DFT results

At the hybrid DFT (HSE06) level, SnPtS3Se (P3m1, No. 156) ((0001)-plane biaxial strain: -0.8%) shows a calculated smallest direct gap of 2.126 eV. According to PET-OMAD-S (machine-learned potential), Hf3ZrTi2N6 (Pm, No. 6) has a shear modulus (Hill average) of 146.1 GPa, a Young's modulus (Hill average) of 365.7 GPa, a Poisson's ratio (Hill average) of 0.251, a longitudinal speed of sound in a polycrystal of 6.521 km/s, a transverse speed of sound in a polycrystal of 3.759 km/s and an elastic Debye temperature of 562.3 K. At the DFT (PBE) level, CuSeO4 (copper(II) selenate) (Cmcm, No. 63) shows a largest spin moment on one atom of 0.636 μB. Experiment gives CuSeO4 (Pnma) an ordered moment of 0.9 μB (for Cu, 7.2 K). At the HSE06@PBE level, Ga6N5As (R32, No. 155) (at 4.5 GPa) shows a calculated band gap of 1.18 eV. At the hybrid DFT (HSE06) level, S (sulphur) (P3121, No. 152) shows a calculated band gap of 3.60 eV. Measurements on S (native sulfur, Fddd) find a band gap of 2.6 eV (approximate). According to DFT (LDA), α-gallium(III) oxide has an electron effective mass of 0.22 m_e. As measured, Ga2O3 (alpha (corundum, rhombohedral), R-3c) has an electron mass of 0.297 m_e (film, in the basal plane, infrared ellipsometry). According to DFT (PBEsol), rock salt lithium chloride (Fm-3m, No. 225) ((111)-plane biaxial strain: +1%) has a lattice constant a of 5.086 Å, a density of 2.141 g/cm³, a mean distance to the nearest neighbour of 2.543 Å, a shortest distance from Cl to its first shell of neighbours of 2.543 Å, a longest distance from Cl to its first shell of neighbours of 2.543 Å and a strain normal to the (111) plane of -0.535 %. Experiment gives unstrained LiCl (cF8, Fm-3m) a = 5.13 Å. Experiment gives unstrained LiCl (cubic, Fm-3m) a density of 2.07 g/cm³ (298 K). At the DFT (r2SCAN) level, Ru5Ir (P-6m2, No. 187) (uniaxially strained by +2.4% along [1-100]) (remark: doubtful: the k-mesh, or the interpolation on it, may be too coarse) shows a density of states within about 0.2 eV of the Fermi level of 0.778 states/eV per atom. According to DFT (LDA), InScO3 (P3m1, No. 156) (remark: doubtful) has a hole mass (harmonic mean over directions) of 1.198 m_e. At the hybrid DFT (HSE06) level, a two-dimensional (2D) nanosheet of InSe (indium monoselenide) (uniaxially strained by +2% along a shortest lattice vector) shows an electron affinity of 3.48 eV. According to DFT (PBEsol), a two-dimensional (2D) nanosheet of ordered W0.5Mo0.5Se2 (using the WMoS4 cell parameters) has an electron affinity of 3.77 eV. According to DFT (PBE), Ba2In2O5 (I4/mmm) has an energy relative to the Ima2 structure of 173.8 meV/atom.